According to PET-OMAD-S (machine-learned potential), PtK₂P₂ in Cmcm, No. 63 has a bulk modulus of 22 GPa. At the r²SCAN level, CaMgHgF6 in Imm2 shows a density of 5.565 g/cm³, a mean distance to the nearest neighbour of 2.211 Å, a lattice constant a of 3.808 Å, a lattice constant b of 5.358 Å, a lattice constant c of 11.09 Å and a mean distance from the Mg site to its 8 nearest neighbours of 2.201 Å. At the optB88-vdW level, 3R-TaS2 in R3m (-2% biaxial strain in the (0001) plane) shows a volume of 19.1 Å³/atom. In experiments on unstrained TaS2 (Fmm2), the volume is 35.06 Å³/atom (diffraction). According to GGA-PBEsol, ZnMgTe₂ in Pmc2₁, No. 26 (+2.4% equibiaxial strain in (100)) has a volume of 31.5 Å³/atom. At the GLLB-SC level, HfPbO₃ in R3m, No. 160 (-1.5% equibiaxial strain in (0001)) shows a calculated smallest direct gap of 5.285 eV. Experiment gives unstrained HfPbO3 (perovskite, Pbam) a band gap of 3.4 eV (optical measurement). At the DD-RSH-CAM level, pyrochlore Sc₂Si₂O₇ in Fd-3m, No. 227 (-2% equibiaxial strain in (111)) shows a calculated smallest direct gap of 7.670 eV. At the MACE-MPA-0 (machine-learned potential) level, Al₂Ga₂BN₅ in Imm2, No. 44 shows a volume of 10.0 Å³/atom. According to r²SCAN, ZrVCSi in P-3m1 has a calculated band gap of 0.00 eV. At the HSE06 level, Cu₃AuNi₂ in P4/mmm, No. 123 shows an elastic constant C33 of 178.8 GPa, an elastic constant C44 of 104.5 GPa and a Poisson's ratio (Hill average) of 0.367. At the r²SCAN level, Mg₃RbCs₂H₉ in R-3m, No. 166 shows an energy of formation of -0.33 eV/atom. At the HSE06 level, MgSiF6 in Fm-3m shows a volume of 12.3 Å³/atom. At the MS2 level, Ge₂Si in P-3m1, No. 164 shows a volume of 21.8 Å³/atom. At the SCAN+rVV10 level, Sn3C3Si2 in P3m1 shows a volume of 16.7 Å³/atom. At the GGA-PBEsol level, Sn2Si3 in Imm2 shows a volume of 25.3 Å³/atom. At the HSE03 level, Sn₂AgMgSr in I-4m2, No. 119 (uniaxial strain ∥ [001]: +3%, transverse dimensions constant) shows a calculated band gap of 0.00 eV. At the GGA-PBEsol level, HgAg₂Br₂I₂ in P1, No. 1 (+1.5% biaxial strain parallel to (010), zero out-of-plane strain) (remark: doubtful) shows a mean electronic relative permittivity of 5.334 and a long-wavelength refractive index (mean over directions) of 2.310. According to HSE06, Y₃CdC in Pm-3m, No. 221 (lattice parameters set to MgY₃C values) has a calculated band gap of 0.00 eV. At the GGA-PBEsol level, IrRuMoMg in F-43m, No. 216 shows an energy of formation of -0.05 eV/atom. According to rVV10, Hf3S5Se in Cm has a volume of 23.3 Å³/atom. At the PET-OMAD-S (machine-learned potential) level, TaAlO₄ in C2/m, No. 12 shows a mean lattice thermal conductivity at 300 K of 15.40 W/(m K) and a mean lattice thermal conductivity at 300 K with a single isotope of each element of 15.40 W/(m K). As measured, it has a thermal conductivity of 3.9 W/(m K) (polycrystal, 94.5% dense, 298 K, laser flash with DSC heat capacity). According to SCAN+rVV10, rhombohedral Sb2Te3 in R-3m (+1.6% uniaxial strain along [1-100], other dimensions held) has a calculated band gap of 0.00 eV. Experiment gives unstrained Sb2Te3 (rhombohedral, R-3m) a band gap of 0.3 eV. According to GGA-PBEsol, Al₃CuIrAg in P2/m, No. 10 has a phonon-limited resistivity at 300 K of 15.1 μΩ cm. At the HSE06 level, Sc₃C in P6₃/mcm, No. 193 shows a density of states within about 0.2 eV of the Fermi level of 1.115 states/eV per atom. At the r²SCAN level, Ti₂Se₃ in R-3c, No. 167 (-0.5% equibiaxial strain in (0001)) shows a strain normal to the (0001) plane of 0.394 %.